{"compound": "ZnNiAs2O7", "space_group": "P21/c", "method": "r2SCAN+U", "largest atom-resolved magnetic moment [μB]": 1.69, "net magnetization [T]": 0.00, "magnetic energy difference ΔE = E_other − E_FM (lowest-energy other order) [meV per magnetic atom]": -2}
{"compound": "monoclinic Bi2Ge2O7", "space_group": "C2/m", "method": "HSE06", "magnetization M [μB/atom]": 0.00}
{"compound": "triclinic bismuth molybdenum oxide BiMoO4", "space_group": "P-1", "method": "r2SCAN", "shear elastic modulus [GPa]": 47, "Young's modulus [GPa]": 117}
{"compound": "orthorhombic magnesium titanium nitride MgTi4N5", "space_group": "Immm", "method": "r2SCAN, Reuss's bound at 300 K", "r2SCAN-calculated K_Reuss at 300 K [GPa]": 255.6}
{"compound": "monoclinic HfO2", "space_group": "P21/c", "method": "PBE0", "atomic volume [Å³ per atom]": 11.6, "expt.": "volume 11.53 Å³/atom (diffraction)"}
{"compound": "orthorhombic barium cerium selenide Ba3CeSe7", "space_group": "Imm2", "method": "r2SCAN+rVV10", "shear elastic modulus [GPa]": 20, "Young's modulus [GPa]": 52}
{"compound": "ferroelectric LiO3Ta", "space_group": "R3c", "method": "r2SCAN+rVV10", "atomic volume [Å³ per atom]": 10.4, "expt.": "volume 10.57 Å³/atom (293 K, diffraction)"}
{"compound": "orthorhombic TaMo3 intermetallic", "space_group": "Immm", "system": "(112) face", "method": "r2SCAN", "γ_surf [J m⁻²]": 3.04}
{"compound": "tetragonal Pd3Cu13 intermetallic", "space_group": "P4/mmm", "method": "r2SCAN", "atomic volume [Å³ per atom]": 12.2}
{"compound": "FeOsSi2", "space_group": "P21", "method": "r2SCAN", "percentage of the positive CTE contribution offset by negative-Grüneisen modes at 300 K (r2SCAN) [%]": 0.00, "fully quasi-harmonic mean linear thermal expansivity at T = 300 K computed with r2SCAN [10⁻⁶/K]": 8.6}
{"compound": "monoclinic potassium lithium zinc oxide KLiZn3O4", "space_group": "Cm", "method": "r2SCAN", "highest principal lattice thermal conductivity (LTC) at 300 K from an r2SCAN phonon BTE calculation [W/(m·K)]": 4.96}
{"compound": "Ti7Ge3O20", "space_group": "Cmmm", "method": "r2SCAN", "E_form [eV atom⁻¹]": -2.85}
{"compound": "tetragonal ScMo intermetallic", "space_group": "P4/nmm", "method": "r2SCAN, from the Fermi surface", "average plasma frequency [eV]": 3.89}
{"compound": "hexagonal Ba3CaGa3 intermetallic", "space_group": "P63/mmc", "system": "(21-30) face", "method": "r2SCAN", "electron work function [eV]": 2.46}
{"compound": "orthorhombic lead platinum oxide Pb2PtO4", "space_group": "Pbam", "method": "r2SCANh", "remark": "without LO-TO splitting", "highest phonon wavenumber at q = 0 (without LO–TO splitting) [cm-1]": 625}
{"compound": "orthorhombic platinum arsenide PtAs", "space_group": "Cmc21", "system": "ISPIN = 1", "method": "r2SCAN", "atomic volume [Å³ per atom]": 17.8}
{"compound": "orthorhombic calcium indium oxide Ca3In2O6", "space_group": "Pbam", "method": "HSE06", "calculated band gap [eV]": 3.38}
{"compound": "orthorhombic cesium silver neptunium sulfide CsAgNpS3", "space_group": "Cmcm", "method": "r2SCAN+rVV10", "remark": "the magnetic order is undecided", "magnetization M [μB/atom]": 0.50}
{"compound": "BeP2", "space_group": "C2/c", "method": "HSE06", "HSE06 hole complexity factor": 2.0, "HSE06 hole effective mass along the lightest direction [mₑ]": 0.41, "largest principal hole effective mass (HSE06) [mₑ]": 0.46, "minimum vertical separation between the two highest valence bands near the VBM (HSE06) [eV]": 0.03, "assured valence-band Fermi surface complexity factor N_v*K* from HSE06": 2.0, "assured valence-band density of states effective mass at the HSE06 level [mₑ]": 0.66}
{"compound": "tetragonal indium aluminum phosphide In2AlP3", "space_group": "I-4m2", "method": "r2SCAN", "calculated min. direct gap [eV]": 1.77}
{"compound": "Cu2CdSiTe2Se2", "space_group": "Fmm2", "method": "an optimally tuned hybrid (PBE-based)", "tuned short-range exact-exchange mixing parameter [%]": 31.6, "second central moment of the Wannier function used in the tuning procedure [Å²]": 3.08}
{"compound": "rhombohedral AlAsSZn", "space_group": "R3m", "method": "r2SCAN+rVV10", "lattice thermal conductivity along the a axis at 300 K from the Boltzmann transport equation with r2SCAN [W/(m·K)]": 19.67, "b-axis lattice thermal conductivity at 300 K from the Boltzmann transport equation with r2SCAN [W/(m·K)]": 19.67, "κ_ph ∥ c (300 K, BTE, r2SCAN) [W/(m·K)]": 18.41, "r2SCAN BTE mean free path Λ_50 at 50% thermal conductivity accumulation at 300 K [nm]": 191.1, "r2SCAN-BTE orientationally averaged lattice thermal conductivity at 300 K in the isotopically pure limit [W/(m·K)]": 19.87, "proportion of heat-carrying phonon scattering due to four-phonon interactions in an r2SCAN BTE calculation at 300 K [%]": 11.6}
{"compound": "rhombohedral Ga2PSb", "space_group": "R3m", "method": "r2SCAN", "remark": "without scattering by electrons", "lattice thermal conductivity along the a axis at 300 K from the Boltzmann transport equation with r2SCAN [W/(m·K)]": 26.37, "b-axis lattice thermal conductivity at 300 K from the Boltzmann transport equation with r2SCAN [W/(m·K)]": 26.37, "κ_ph ∥ c (300 K, BTE, r2SCAN) [W/(m·K)]": 22.61, "r2SCAN-BTE orientationally averaged lattice thermal conductivity at 300 K in the isotopically pure limit [W/(m·K)]": 25.82, "highest principal lattice thermal conductivity (LTC) at 300 K from an r2SCAN phonon BTE calculation [W/(m·K)]": 26.37}
{"compound": "tetragonal calcium oxide CaO2", "space_group": "I4/mmm", "method": "r2SCAN+rVV10", "atomic volume [Å³ per atom]": 11.8}